DFT-LDA predicts that tetragonal ZrTiGe2 (space group P4/mmm, No. 123) has a lowest ω_opt(Γ) (< 0 if imaginary) of 95.63 cm⁻¹.
SevenNet-0 (machine-learned potential) gives Mg3ZnS4 (space group Cmmm) a lowest ω_opt(Γ) (< 0 if imaginary) of 73.62 cm⁻¹.
GGA-PBE predicts that rhombohedral Zr3Te2S (space group R32, No. 155) has a lowest ω_opt(Γ) (< 0 if imaginary) of 112.7 cm⁻¹.
PET-MAD-S 1.6 (machine-learned potential) predicts that WMoO6 (space group P4/nmm) (-0.5% biaxial strain in the (110) plane) has a lowest ω_opt(Γ) (< 0 if imaginary) of -188.4 cm⁻¹.
vdW-DF-cx gives rock-salt zirconium(III) nitride (+2% biaxial strain in the (001) plane) a lowest ω_opt(Γ) (< 0 if imaginary) of 447.6 cm⁻¹.
SevenNet-l3i5 (machine-learned potential) predicts that tetragonal MnFeCo3Ni3 (space group P-4m2, No. 115) has a lowest ω_opt(Γ) (< 0 if imaginary) of 138.3 cm⁻¹.
MACE-MPA-0 (machine-learned potential) predicts that monoclinic SiGe (space group P21/m, No. 11) (-2% biaxial strain in the (001) plane) has a lowest ω_opt(Γ) (< 0 if imaginary) of 92.49 cm⁻¹.
GGA-PBEsol predicts that beta-lithium aluminide (space group Fd-3m, No. 227) (+2% biaxial strain in the (111) plane) has a lowest ω_opt(Γ) (< 0 if imaginary) of 250.1 cm⁻¹.
SevenNet-0 (machine-learned potential) gives tetragonal CaTe3 (space group P4/mmm, No. 123) a lowest ω_opt(Γ) (< 0 if imaginary) of -66.25 cm⁻¹.
GGA-PBE predicts that HT-clinoenstatite magnesium metasilicate (+1% uniaxial strain along [100], other dimensions held) has a lowest ω_opt(Γ) (< 0 if imaginary) of 118.0 cm⁻¹, a mean electronic dielectric constant ε_∞ of 2.777 and a direction-averaged n(0) of 1.667. In the lab, unstrained MgSiO3 (Pbca) shows an electronic permittivity of 2.66 (along c, 60 K, polarised infrared reflectance). In the lab, unstrained MgSiO3 (clinoenstatite, P21/c) shows a refractive index of 1.654 (at 589 nm).
CHGNet 0.3.0 (machine-learned potential) predicts that delta-TiH2 (space group Fm-3m) has a lowest ω_opt(Γ) (< 0 if imaginary) of 599.1 cm⁻¹.
DFT-LDA gives trigonal Al4TeSeS2 (space group P3m1, No. 156) a lowest ω_opt(Γ) (< 0 if imaginary) of 23.63 cm⁻¹.
PET-OMat-S (machine-learned potential) gives hexagonal Co3Au3Sn2 (space group P-6m2, No. 187) a lowest ω_opt(Γ) (< 0 if imaginary) of 35.81 cm⁻¹.
PET-MAD-S 1.6 (machine-learned potential) predicts that SnGeSi6 (space group R3m) (at 2 GPa) has a lowest ω_opt(Γ) (< 0 if imaginary) of 97.11 cm⁻¹.
GGA-PBEsol gives HfSiC2 (space group P3m1) a lowest ω_opt(Γ) (< 0 if imaginary) of 160.9 cm⁻¹.
PET-OMAD-S (machine-learned potential) gives Ga3Li (space group Pm-3m) (-0.8% biaxial strain in the (111) plane) a lowest ω_opt(Γ) (< 0 if imaginary) of 90.74 cm⁻¹.
GGA-PBEsol predicts that cubic In2Sn (space group Fm-3m, No. 225) (on the lattice of Mg2Sn) has a lowest ω_opt(Γ) (< 0 if imaginary) of 116.1 cm⁻¹.
PBE+D3 predicts that rhombohedral BaCaF2Cl2 (space group R3m, No. 160) has a lowest ω_opt(Γ) (< 0 if imaginary) of 31.36 cm⁻¹.
MACE-MPA-0 (machine-learned potential) gives orthorhombic CoAgSn2 (space group Pmn21, No. 31) a lowest ω_opt(Γ) (< 0 if imaginary) of 44.12 cm⁻¹.
PET-OMAD-S (machine-learned potential) gives monoclinic HfZrN2 (space group C2/m, No. 12) a lowest ω_opt(Γ) (< 0 if imaginary) of 90.55 cm⁻¹.
r2SCAN+rVV10 predicts that rhombohedral GaS (gallium monosulfide) (space group R-3m, No. 166) has a lowest ω_opt(Γ) (< 0 if imaginary) of 75.60 cm⁻¹.
rev-vdW-DF2 gives CdI2-type hafnium(IV) selenide (-4.5% biaxial strain in the (0001) plane) a lowest ω_opt(Γ) (< 0 if imaginary) of 106.3 cm⁻¹.
PET-MAD-S 1.6 (machine-learned potential) gives rhombohedral Hf3Ge3N8 (space group R3, No. 146) a lowest ω_opt(Γ) (< 0 if imaginary) of 65.09 cm⁻¹.
Stillinger-Weber (force field) gives monoclinic Hg5Se2Te3 (space group Cm, No. 8) a lowest ω_opt(Γ) (< 0 if imaginary) of 41.64 cm⁻¹.
SevenNet-l3i5 (machine-learned potential) predicts that trigonal IrRhCo2 (space group P3m1, No. 156) has a lowest ω_opt(Γ) (< 0 if imaginary) of 83.70 cm⁻¹.
PET-OMAD-S (machine-learned potential) gives orthorhombic TaTi3Si4 (space group Pmmm, No. 47) a lowest ω_opt(Γ) (< 0 if imaginary) of -43.41 cm⁻¹.
GGA-PBE predicts that trigonal InAlN2 (space group P3m1, No. 156) (+0.5% biaxial strain in the (0001) plane) has a lowest ω_opt(Γ) (< 0 if imaginary) of 145.4 cm⁻¹.
SevenNet-0+D3(BJ) (machine-learned potential) predicts that orthorhombic Si2CO6 (space group C222, No. 21) has a lowest ω_opt(Γ) (< 0 if imaginary) of -145.6 cm⁻¹.
MACE-MPA-0 (machine-learned potential) predicts that trigonal HfNbN2 (space group P3m1, No. 156) (remark: doubtful: it relaxed to a cell whose proportions differ from the given one's by over 8%) has a lowest ω_opt(Γ) (< 0 if imaginary) of 71.51 cm⁻¹.
GGA-PBE predicts that Al5P3As2 (space group R3m) has a lowest ω_opt(Γ) (< 0 if imaginary) of 56.69 cm⁻¹, a mean electronic dielectric constant ε_∞ of 8.634, a direction-averaged n(0) of 2.938 and a double refraction (n_e − n_o) of 0.000.
MACE-MPA-0 (machine-learned potential) gives B2 PdAl (+1% biaxial strain in the (110) plane) a lowest ω_opt(Γ) (< 0 if imaginary) of 188.7 cm⁻¹.
GGA-PBEsol gives rhombohedral In6AlP3Sb4 (space group R3m, No. 160) (at 1 GPa) a lowest ω_opt(Γ) (< 0 if imaginary) of 21.33 cm⁻¹.